Task: estimate the DFT (PBE) result for Al₅LiS₈ [F-43m] (remark: without LO-TO splitting).
Answer: ω_max(Γ) 459 cm-1

Q: What does DFT (r2SCAN) give for Si₃Sn [P2₁/m]?
A: The avg. NN distance at the Sn site (4 neighbors) is 2.623 Å.

Q: What does DFT (r2SCAN) give for rhombohedral BiFeO₃ [R3c] (under 10 GPa pressure) (remark: without LO-TO splitting)?
A: The ω_max(Γ) is 677 cm-1.
In the lab, BiFeO3 (rhombohedral R3c) at ambient pressure shows a highest zone-centre phonon of 525 cm⁻¹ (bulk sample, E mode, Raman spectroscopy).

Task: estimate the DFT (PBE) result for TiWAl10 [P312].
Answer: mean atomic volume 15.8 Å3/atom

Task: estimate the HSE06@PBE result for Ge₂SSe [Pmn2₁].
Answer: calculated Eg 1.34 eV
Measurements on Ge2SSe (alloy, Pnma) find a band gap of 1.38 eV (polarised absorption and photoreflectance).

Q: What does rev-vdW-DF2 give for Bi₃GeSbTe₇ [P3m1] (under 2 GPa pressure)?
A: The mean atomic volume is 31.3 Å3/atom.

Task: estimate the DFT (r2SCAN) result for Mo5B2Si [I4/mcm].
Answer: mean atomic volume 12.6 Å3/atom
As measured, Mo5B2Si (I4/mcm) has a volume of 12.46 Å³/atom (diffraction).

Task: estimate the DFT (r2SCAN) result for B₂NP [R3m].
Answer: mean atomic volume 8.8 Å3/atom

Q: What does DFT (PBEsol) give for HfSi₂V [Pmmm] (keeping the VTiSi₂ lattice)?
A: The D(E) averaged from about 0.2 eV below to about 0.2 eV above EF is 0.620 states/eV per atom and the average Fermi velocity is 4.236 10⁵ m/s.

Task: estimate the DFT (PBEsol) result for GeO₇Sc₂Si [Cm] (-3% (001) biaxial strain).
Answer: mean atomic volume 11.6 Å3/atom

Q: What does DFT (PBEsol) give for AlInS₃ [R32]?
A: The hole effective mass (harmonic mean over directions) is 0.646 m_e.

Q: What does MACE-MPA-0 (machine-learned potential) give for GeSi5N8 [Pm] (+3% biaxial strain in the (001) plane)?
A: The mean atomic volume is 11.3 Å3/atom.